Within MACE-MPA-0 (machine-learned potential), LaAl<sub>2</sub>P (space group P6<sub>2</sub>22, hexagonal) is found to have a volume of 21.8 Å^3/atom. Au<sub>2</sub>Br<sub>3</sub> (space group R-3c, rhombohedral) was studied in PBE, where its volume equals 27.1 Å^3/atom. Within MACE-MPA-0 (machine-learned potential), RuTiO4 (space group Cmmm) is found to have a volume of 10.9 Å^3/atom. LaHg2 (space group P6/mmm) was studied in PBE, where its volume equals 27.1 Å^3/atom. Measurements on it find a volume of 25.83 Å³/atom (diffraction). ordered Mg<sub>0.5</sub>Zn<sub>0.5</sub>O (space group P3m1, trigonal) ((0001)-plane biaxial strain: +3%) was studied in PBE+D3(BJ), where its volume equals 12.2 Å^3/atom. ordered CdSe<sub>0.25</sub>Te<sub>0.75</sub> (space group Pm, monoclinic) was studied in MACE-MPA-0+D3(BJ) (machine-learned potential), where its volume equals 33.5 Å^3/atom. Ni<sub>5</sub>Cu<sub>3</sub>Al<sub>4</sub> (space group P3m1, trigonal) (under 20 GPa pressure) was studied in EAM (force field), where its volume equals 11.3 Å^3/atom. Within rigid-ion Morse (force field), normal spinel Mg2SnO4 (space group Fd-3m) (at 5 GPa) is found to have a volume of 11.2 Å^3/atom. Within PBE, HfNbN<sub>2</sub> (space group P-6m2, hexagonal) ((0001)-plane biaxial strain: +0.5%) is found to have a volume of 11.3 Å^3/atom. ordered InP<sub>0.6</sub>As<sub>0.4</sub> (space group R3m, rhombohedral) ((0001)-plane biaxial strain: -2.4%) was studied in PET-OMat-S (machine-learned potential), where its volume equals 26.7 Å^3/atom. Pb2FeNbO6 (space group P4/mmm) (+1% uniaxial strain along [001]) was studied in PBE (remark: not the ground state), where its volume equals 13.1 Å^3/atom. Within PET-OMat-S (machine-learned potential), Ga2CO (space group P3m1) (-1% uniaxial strain along [11-20]) is found to have a volume of 12.7 Å^3/atom. CdZnSSe (space group Pmm2, orthorhombic) ((010)-plane biaxial strain: -1%) was studied in PBE, where its volume equals 24.4 Å^3/atom. Within PET-OMat-S (machine-learned potential), ZrNb<sub>3</sub>Si<sub>4</sub> (space group Pm, monoclinic) is found to have a volume of 16.1 Å^3/atom. Within SevenNet-l3i5 (machine-learned potential), Co<sub>2</sub>Pt<sub>3</sub>Si<sub>10</sub> (space group I4/mmm, tetragonal) ((001)-plane biaxial strain: +1.2%) is found to have a volume of 14.7 Å^3/atom. Within MACE-MPA-0 (machine-learned potential), SrTiO3 (space group R3m) is found to have a volume of 12.4 Å^3/atom. Measurements on SrTiO3 (Pm-3m) find a volume of 11.91 Å³/atom (diffraction). ThB<sub>12</sub> (space group Fm-3m, cubic) ((111)-plane biaxial strain: +2.4%) was studied in LDA, where its volume equals 8.5 Å^3/atom. LiInO2 (space group I41/amd) (+2.4% biaxial strain in the (001) plane) was studied in PET-MAD-S 1.6 (machine-learned potential), where its volume equals 11.0 Å^3/atom. Y<sub>3</sub>Al<sub>2</sub> (space group P4<sub>2</sub>/mnm, tetragonal) (uniaxially strained by +1.2% along [001]) was studied in PBE, where its volume equals 26.1 Å^3/atom. ordered In<sub>0.2</sub>Ga<sub>0.8</sub>As (space group I-4, tetragonal) was studied in revTPSS, where its volume equals 23.9 Å^3/atom. Within PET-MAD-S 1.6+D3(BJ) (machine-learned potential), K<sub>2</sub>PtF<sub>6</sub> (space group P-3m1, trigonal) is found to have a volume of 14.3 Å^3/atom. In experiments on it, the volume is 14.81 Å³/atom (diffraction). Within LDA, Ba<sub>3</sub>Sn<sub>2</sub> (space group P4<sub>3</sub>2<sub>1</sub>2, tetragonal) (uniaxially strained by -1.5% along [001]) is found to have a volume of 36.5 Å^3/atom. Within MEAM (force field), MnFeCo<sub>3</sub>Ni<sub>3</sub> (space group R-3m, rhombohedral) ((0001)-plane biaxial strain: -0.75%) is found to have a volume of 11.1 Å^3/atom. Within PBEsol, Cd4S3Se (space group P3m1) is found to have a volume of 25.5 Å^3/atom.